monoclinic V2Li7O2Cl9 (space group C2/m)
functional: r2SCAN+U+rVV10
atomic volume: 16.5 Å^3/atom

hexagonal Pb3RhRb (space group P6_3/mmc)
functional: r2SCAN+rVV10
atomic volume: 29.0 Å^3/atom

PtTa2S6 (space group C2/m)
functional: rev-vdW-DF2
atomic volume: 18.5 Å^3/atom

triclinic CuRb4O4 (space group P-1)
functional: r2SCAN meta-GGA
atomic volume: 20.9 Å^3/atom

monoclinic Cu2B3S4 (space group C2/m)
functional: r2SCAN meta-GGA
atomic volume: 13.5 Å^3/atom

hexagonal Zn3Zr (space group P6_3/mmc)
functional: r2SCAN meta-GGA
atomic volume: 16.0 Å^3/atom

tetragonal Pt2LaSi2 (space group P4/nmm)
functional: r2SCAN meta-GGA
atomic volume: 18.3 Å^3/atom

CuAu-ordered InCuTe2
functional: DFT (PBE)
atomic volume: 31.3 Å^3/atom
measured: InCuTe2 (I-42d): volume 29.33 Å³/atom (diffraction)